Computed values

With GGA-PBE, we obtain for Cu2Mg Laves phase a lattice parameter a of 7.047 Å. As measured, Cu2Mg (Fd-3m) has a = 7.04 Å (Cu2Mg type (C15)).
Calculations on wurtzite Si0.5Ge0.5 with r²SCAN yield a lattice parameter a of 3.904 Å, a length of lattice vector c of 6.453 Å, a ρ_calc of 3.928 g/cm³, a mean distance to the closest neighbouring atom of 2.396 Å and a minimum pair distance r_min (H atoms omitted) of 2.396 Å.
Calculations on Ta2BaO6 in Pbam with GGA-PBEsol yield a lattice parameter a of 6.087 Å, a b-axis length of 10.42 Å and a length of lattice vector c of 3.918 Å.
With GGA-PBEsol, we obtain for ordered Hf0.25Zr0.75O2 in Pmm2 a lattice parameter a of 3.578 Å, a b-axis length of 7.155 Å and a length of lattice vector c of 5.164 Å.
Calculations on Sn substituting for In in Au3AgIn in P3m1 (1 in 6) with GGA-PBE yield a lattice parameter a of 4.602 Å, a length of lattice vector c of 5.737 Å, a mean distance between the dopant and its 11 nearest neighbours of 3.111 Å and a ΔV_atom/V_atom of 0.036 %.
Calculations on thortveitite-type In2Si2O7 with GGA-PBEsol yield a lattice parameter a of 6.634 Å, a b-axis length of 8.658 Å, a length of lattice vector c of 4.731 Å, a ρ_calc of 4.982 g/cm³, a mean distance to the closest neighbouring atom of 1.724 Å and an average bond length from In to its 6 closest atoms of 2.175 Å. Measurements on it find a = 6.626, b = 8.604, c = 4.707 Å (single crystal, 300 K, single-crystal X-ray diffraction, on the paper's own axes) and a density of 5112 kg/m³.
Calculations on the Sb_Pb defect in PbLi2GeSe4 in I-4 (sublattice concentration 1/4) with GGA-PBEsol yield a lattice parameter a of 5.964 Å, a length of lattice vector c of 12.23 Å, a mean distance between the dopant and its 4 nearest neighbours of 2.782 Å and a ΔV_atom/V_atom of -0.565 %.
Calculations on the Cl_S defect (site 2 of 3) in ordered W0.25Mo0.75S0.75Se1.25 in P3m1 (sublattice concentration 1/9) with r2SCAN+D3(BJ) yield a lattice parameter a of 3.252 Å, a length of lattice vector c of 25.55 Å, a mean distance between the dopant and its 3 nearest neighbours of 2.529 Å and a ΔV_atom/V_atom of 0.118 %.
Calculations on the F_O defect (2-fold site) in V4SrCs2O12 in P4/mmm (x_F = 4.17%) with GGA-PBE yield a lattice parameter a of 8.019 Å, a length of lattice vector c of 5.705 Å, a mean distance between the dopant and its 2 nearest neighbours of 1.963 Å and a ΔV_atom/V_atom of 0.634 %.
Calculations on ordered Cs0.5Rb0.5Cl in P4/mmm with GGA-PBEsol yield a lattice parameter a of 5.645 Å and a length of lattice vector c of 3.992 Å.
With GGA-PBEsol, we obtain for Cu2LaSi2 in I4/mmm a lattice parameter a of 4.104 Å, a length of lattice vector c of 9.854 Å, a ρ_calc of 6.447 g/cm³, a mean distance to the closest neighbouring atom of 2.553 Å and a minimum interatomic distance of 2.405 Å. Experiment gives Cu2LaSi2 (I4/mmm) a = 4.152, c = 9.932 Å (ThCr2Si2 type, powder, 300 K, X-ray diffraction).
Calculations on the As_Se defect (site 4 of 7) in ordered AlSe0.875S0.125 in P3m1 (sublattice concentration 1/28) with PBE+D3(BJ) yield a lattice parameter a of 3.724 Å, a length of lattice vector c of 32.02 Å, a mean distance between the dopant and its 3 nearest neighbours of 2.396 Å and a ΔV_atom/V_atom of -0.287 %.
With GGA-PBE, we obtain for ZrTiSi2 in Pmn21 a lattice parameter a of 3.729 Å, a b-axis length of 6.769 Å, a length of lattice vector c of 5.182 Å, a ρ_calc of 4.958 g/cm³, a mean distance to the closest neighbouring atom of 2.546 Å and a minimum interatomic distance of 2.446 Å.
With r2SCAN+D3(BJ), we obtain for Sb4SeTe5 in P2/m a lattice parameter a of 7.329 Å, a b-axis length of 4.236 Å and a length of lattice vector c of 10.60 Å.
Calculations on Li2CSe3 in P63/mcm with GGA-PBE yield a lattice parameter a of 6.169 Å and a length of lattice vector c of 6.987 Å.
With GGA-PBEsol, we obtain for ScInO3 in R-3 a lattice parameter a of 5.418 Å, a length of lattice vector c of 14.37 Å, a ρ_calc of 5.667 g/cm³, a mean distance to the closest neighbouring atom of 2.075 Å and an average bond length from Sc to its 6 closest atoms of 2.124 Å.
Calculations on Ag substituting for Zn in CdZnSSe in R3m (1 in 7) with GGA-PBE yield a lattice parameter a of 4.081 Å, a length of lattice vector c of 20.59 Å, a mean distance between the dopant and its 4 nearest neighbours of 2.611 Å and a ΔV_atom/V_atom of 0.497 %.
Calculations on NbZrC2 in R-3m with GGA-PBEsol yield a lattice parameter a of 3.213 Å and a length of lattice vector c of 15.81 Å.
Calculations on the Ru_Co defect (8-fold site) in PdCo4Fe5 in P4/mmm (x_Ru = 25%) with GGA-PBEsol yield a lattice parameter a of 2.689 Å, a length of lattice vector c of 16.05 Å, a mean distance between the dopant and its 8 nearest neighbours of 2.556 Å and a ΔV_atom/V_atom of 1.582 %.
With r2SCAN+D3(BJ), we obtain for Ta substituting for Ti in TiSnS2Se2 in P3m1 (1 in 4) a lattice parameter a of 3.613 Å, a length of lattice vector c of 12.02 Å, a mean distance between the dopant and its 6 nearest neighbours of 2.536 Å and a ΔV_atom/V_atom of -0.167 %.
Calculations on the N_C defect (site 1 of 6) in TaSiC2 in P3m1 (sublattice concentration 1/24) with r²SCAN yield a lattice parameter a of 3.206 Å, a length of lattice vector c of 16.37 Å, a mean distance between the dopant and its 4 nearest neighbours of 1.970 Å and a ΔV_atom/V_atom of -0.455 %.
Calculations on ordered InP0.5As0.25Sb0.25 in Amm2 with r²SCAN yield a lattice parameter a of 4.322 Å, a b-axis length of 8.658 Å and a length of lattice vector c of 12.27 Å.
With GGA-PBE, we obtain for the Al_Ge defect (site 1 of 5) in ordered Ge2.5Si0.5N4 in Pm (sublattice concentration 1/10) a lattice parameter a of 8.072 Å, a b-axis length of 3.071 Å, a length of lattice vector c of 8.053 Å, a mean distance between the dopant and its 4 nearest neighbours of 1.864 Å and a ΔV_atom/V_atom of 0.305 %.
With GGA-PBEsol, we obtain for the Ca_Na defect (3-fold site) in anticotunnite Na2S (sublattice concentration 1/16) a lattice parameter a of 7.151 Å, a b-axis length of 4.305 Å, a length of lattice vector c of 8.523 Å, a mean distance between the dopant and its 3 nearest neighbours of 2.830 Å and a ΔV_atom/V_atom of 3.869 %.